Computed values

Formula, Symmetry, Theory, Remark, V/N [Å3/atom], experimental value
cubic Laves phase ZrMo2, -, BLYP, -, 19.0, volume = 18.15 Å³/atom (diffraction)
wurtzite indium mononitride, "P63mc, #186", rev-vdW-DF2, -, 15.8, volume = 15.39 Å³/atom (diffraction)
FeB-type lanthanum monosilicide, -, optB88-vdW, -, 25.7, volume = 25.16 Å³/atom (diffraction)
beta-GeS2, P21/c, GGA-PBE, it relaxed far from the starting structure, 32.1, volume = 25.78 Å³/atom (diffraction)
matlockite-type bismuth(III) oxyiodide, -, PBE0, -, 26.7, volume = 24.16 Å³/atom (diffraction)
nickel orthovanadate, "Cmce, #64", BLYP, -, 11.2, volume = 10.65 Å³/atom (diffraction)
hexagonal lanthanum oxysulphide, "P-3m1, #164", PBE0, -, 19.7, volume = 19.70 Å³/atom (diffraction)
CsCl-type ErAu, -, SCAN, -, 21.5, volume = 22.08 Å³/atom (diffraction)
KBaB5O9, P21/c, HSE06+D3, -, 12.1, "volume = 12.29 Å³/atom (296 K, diffraction)"
YFe3, "R-3m, #166", BEEF-vdW, -, 15.7, -
Cd4P2I3, Pbca, RPBE, -, 32.1, volume = 28.83 Å³/atom (diffraction)
paraelectric caesium dihydrogen phosphate, -, HSEsol, -, 14.3, volume = 14.67 Å³/atom (diffraction)
hexagonal lutetium manganite, "P63cm, #185", GGA-PBE, -, 12.1, "volume = 11.96 Å³/atom (293 K, diffraction)"
perovskite calcium metastannate, -, BEEF-vdW, -, 12.9, volume = 12.42 Å³/atom (diffraction)
boron subphosphide, "R-3m, #166", BEEF-vdW, -, 8.8, -
C49 zirconium disilicide, -, HSE, -, 16.6, volume = 16.79 Å³/atom (diffraction)
kamiokite (Fe2Mo3O8), -, HSE, -, 11.1, volume = 11.20 Å³/atom (diffraction)
BaNd2ZnO5, I4/mcm, r2SCAN+D4, -, 14.6, volume = 14.72 Å³/atom (diffraction)
C15 ScNi2, -, r2SCANh, -, 13.3, volume = 13.84 Å³/atom (diffraction)
ferberite (ferrous tungstate), "P2/c, #13", revPBE+D3, D3 may have made this false, 11.2, volume = 11.31 Å³/atom (diffraction)
SrHI3O9, "P21/c, #14", r2SCAN+rVV10, -, 14.4, -
magnesium chromite, "Fd-3m, #227", SCAN, -, 10.3, volume = 10.33 Å³/atom (diffraction)
antifluorite Rb2O, Fm-3m, GGA-PBE, -, 27.0, volume = 25.52 Å³/atom (diffraction)
CdI2-type germanium(II) iodide, "P-3m1, #164", GGA-PBE, -, 41.6, GeI2 (P-6m2): volume = 32.94 Å³/atom (diffraction)